Q: What does DFT-PBEsol give for Cd2O6SiTi (Fm-3m)?
A: The V/N is 10.1 Å^3/atom.

Task: estimate the DFT-PBEsol result for cristobalite-like BO4P.
Answer: V/N 10.7 Å^3/atom
When it is measured, the volume is 10.38 Å³/atom (diffraction).

Task: estimate the DFT-PBE result for GeSi3 (Pmma).
Answer: V/N 21.2 Å^3/atom

Q: What does Stillinger-Weber (force field) give for ordered Cd0.5Hg0.5Se (P-4m2) (-1% biaxial strain in the (001) plane)?
A: The V/N is 27.6 Å^3/atom.

Q: What does MACE-MPA-0 (machine-learned potential) give for Al4AuCu (Cccm) (-1.2% uniaxial strain along [100])?
A: The V/N is 16.2 Å^3/atom.

Task: estimate the SCAN result for ordered CsCl0.5Br0.5 (P4/mmm).
Answer: V/N 37.4 Å^3/atom

Task: estimate the PET-OMat-S (machine-learned potential) result for wurtzite Si0.5Ge0.5 (P63mc).
Answer: V/N 22.0 Å^3/atom

Q: What does EAM (force field) give for Fe2Co3Pt3 (P4mm) (-1% uniaxial strain along [100])?
A: The V/N is 12.4 Å^3/atom.

Q: What does DFT-PBE give for ordered Ba0.5Ca0.5TiO3 (P4/mmm)?
A: The V/N is 12.4 Å^3/atom.

Q: What does DFT-PBE give for ordered YGa0.5Sc0.5N2 (P3m1) (at 3 GPa)?
A: The V/N is 15.1 Å^3/atom.

Q: What does DFT-PBEsol give for AsFHg2 (R3m)?
A: The V/N is 24.3 Å^3/atom.

Task: estimate the SevenNet-l3i5 (machine-learned potential) result for Al2Mo (P-3m1).
Answer: V/N 15.2 Å^3/atom

Q: What does DFT-PBE give for Hf2Ni2Sn (P4/mbm)?
A: The V/N is 17.0 Å^3/atom.

Q: What does SCAN give for CoFe (Cmmm) (+0.5% uniaxial strain along [001])?
A: The V/N is 11.2 Å^3/atom.
In experiments on unstrained CoFe (Pm-3m), the volume is 11.66 Å³/atom (diffraction).

Task: estimate the SevenNet-l3i5 (machine-learned potential) result for Hg4S3Te (P-4m2) (P-4m2 order).
Answer: V/N 29.3 Å^3/atom

Q: What does DFT-r2SCAN give for Ga4PN2Sb (I-42m)?
A: The V/N is 17.2 Å^3/atom.